Computed values

| Formula | Symmetry | measured | Theory | Result |
|---|---|---|---|---|
| C10H6CaN4O4 | I41/amd | - | HSE06 | ε_∞ 2.63; optical refractive index 1.62; birefringence 0.161; reflectance R (hν < E_g) 0.056; α_e 22.5 Å³ per formula unit |
| Y2ZnSe4 | Fd-3m | - | r2SCAN and r2SCAN+rVV10 | ε_∞ 6.79; ionic contribution to the dielectric constant 7.83; optical refractive index 2.61; birefringence 0.000; reflectance R (hν < E_g) 0.198; α_e 29.2 Å³ per formula unit |
| RbSbO2 | C2/c | - | r²SCAN | ε_∞ 3.39; ionic contribution to the dielectric constant 5.90; optical refractive index 1.84; birefringence 0.262; reflectance R (hν < E_g) 0.088; α_e 8.93 Å³ per formula unit |
| Mg3Al2Si3O12 | Ia-3d | refractive index 1.714 (at 589 nm) | HSE06 | ε_∞ 2.88; optical refractive index 1.70; birefringence 0.000; reflectance R (hν < E_g) 0.067; α_e 17.3 Å³ per formula unit |
| Rb3Mo2Br9 | P63/mmc | - | r2SCAN+U+rVV10 and HSE06 | ε_∞ 3.41; ionic contribution to the dielectric constant 3.25; optical refractive index 1.85; birefringence 0.078; reflectance R (hν < E_g) 0.089; α_e 47.6 Å³ per formula unit |
| Rb2(OH)Br | P21/m | - | HSE06 | ε_∞ 2.41; optical refractive index 1.55; birefringence 0.012; reflectance R (hν < E_g) 0.047; α_e 9.74 Å³ per formula unit |
| MnSO3 | P21/c | - | HSE06 | ε_∞ 2.94; optical refractive index 1.72; birefringence 0.068; reflectance R (hν < E_g) 0.069; α_e 6.35 Å³ per formula unit |
| RbIO4 | I41/a | refractive index 1.621 (powder, at 589 nm, along c, grain immersion in white light) | HSE06 | ε_∞ 2.49; optical refractive index 1.58; birefringence 0.018; reflectance R (hν < E_g) 0.050; α_e 9.06 Å³ per formula unit |